[PET-OMAD-S+D3(BJ) (machine-learned potential)] rocksalt NaBr, P = 4.5 GPa: volume = 22 A^3/atom; vs experiment: NaBr (Fm-3m) at ambient pressure: volume 26.65 Å³/atom (305 K, diffraction)
[SevenNet-0+D3(BJ) (machine-learned potential)] MgZnCo4O8 (space group F-43m): volume = 10 A^3/atom
[EAM (force field)] PdPt (space group P-3m1): volume = 15 A^3/atom
[PBEsol] TiWCP (space group R3m), +3.6% biaxial strain in the (10-10) plane: volume = 13 A^3/atom
[PET-MAD-S 1.6 (machine-learned potential)] Rb2AgPO4 (space group P21/m), at 6 GPa: volume = 15 A^3/atom
[PBE] B2 RhAl (space group Pm-3m): volume = 14 A^3/atom
[r2SCAN] Si5GeN8 (space group Pm), -1.5% biaxial strain parallel to (001): volume = 10 A^3/atom
[MACE-MPA-0 (machine-learned potential)] Co4MgGe (space group P-6m2), P = 15 GPa: volume = 11 A^3/atom
[MACE-MPA-0+D3(BJ) (machine-learned potential)] BaCaZr2O6 (space group Fm-3m): volume = 15 A^3/atom
[MACE-MPA-0+D3(BJ) (machine-learned potential)] BaPbTi2O6 (space group P4/mmm), -1% biaxial strain in the (110) plane: volume = 12 A^3/atom
[PBEsol] CsKCl2 (space group R-3m), +1% biaxial strain in the (0001) plane: volume = 36 A^3/atom
[PET-OMat-S (machine-learned potential)] LiInV2O6 (space group P4/mmm): volume = 11 A^3/atom
[PBEsol] Pb2SbNbO6 (space group Amm2): volume = 16 A^3/atom
[PBE] Ta3Nb3C2N4 (space group Pm), -0.5% biaxial strain parallel to (010): volume = 12 A^3/atom
[EAM (force field)] Fe2CoNi (space group R-3m): volume = 11 A^3/atom
[r2SCAN] ThAu2Ge2 (space group P4/nmm): volume = 21 A^3/atom
[PBE] cubic Na3Bi, P = 2 GPa: volume = 26 A^3/atom
[PBE] SiGe (space group Imm2), -1% biaxial strain in the (001) plane: volume = 23 A^3/atom
[PBE] SrCaFeNbO6 (space group F-43m), P = 20 GPa: volume = 11 A^3/atom
[PBEsol] niningerite (MgS): volume = 17 A^3/atom; vs experiment: volume 17.61 Å³/atom (diffraction)
[PBE] Sn2TeS (space group P4/mmm): volume = 29 A^3/atom
[vdW-DF2] Rh2CdSn (space group Fm-3m), P = 2.5 GPa: volume = 18 A^3/atom
[rev-vdW-DF2] ZrSi3C2Ge2 (space group P3m1): volume = 15 A^3/atom
[SCAN] rocksalt HfN (space group Fm-3m): volume = 11 A^3/atom; vs experiment: volume 11.53 Å³/atom (diffraction)
[PET-OMat-S (machine-learned potential)] SiSn (space group Fmmm): volume = 29 A^3/atom
[vdW-DF-cx] HfZr2Ti2N5 (space group R-3m): volume = 11 A^3/atom
[PET-OMat-S (machine-learned potential)] HfZrO4 (space group Cmmm): volume = 13 A^3/atom
[LDA] Pb3C2Ge (space group P3m1), at 2 GPa: volume = 20 A^3/atom
[SevenNet-0 (machine-learned potential)] CaMgO2 (space group P4/mmm): volume = 12 A^3/atom
[PBE] SnSi3 (space group Fmm2), -0.75% biaxial strain parallel to (010): volume = 25 A^3/atom
[PBEsol] AlGaN2 (space group P4/mmm), uniaxial strain ε = +1% along [110]: volume = 9 A^3/atom
[PBE] Sr2MnN2F2 (space group I4/mmm), P = 10 GPa: volume = 13 A^3/atom